DFT results

cubic perovskite KTaO3, at p = 4 GPa / r2SCAN+rVV10+SOC / volume 12.4 Å³/atom; vs experiment: KTaO3 (Pm-3m) at ambient pressure: volume 12.69 Å³/atom (298 K, diffraction)
PdNi (No. 166), CuPt-type input structure / MEAM (force field) / volume 13.2 Å³/atom
RuB4 (No. 58), at p = 6 GPa / PBE / volume 8.1 Å³/atom
HfZrGe4Si2O16 (No. 12), biaxial ε_∥ = -1.5%, (001) plane / PET-MAD-S 1.6 (machine-learned potential) / volume 9.6 Å³/atom
V10BGe6 (No. 162) / PBE / volume 13.4 Å³/atom
NbAs (No. 225) / LDA / volume 17.4 Å³/atom; vs experiment: NbAs (I41md): volume 17.39 Å³/atom (diffraction)
hexagonal diamond Si / spline MEAM (force field) / volume 20.0 Å³/atom; vs experiment: Si (Fd-3m): volume 20.02 Å³/atom (diffraction)
PtSTe (P3m1) / r2SCAN+D3(BJ) / volume 20.8 Å³/atom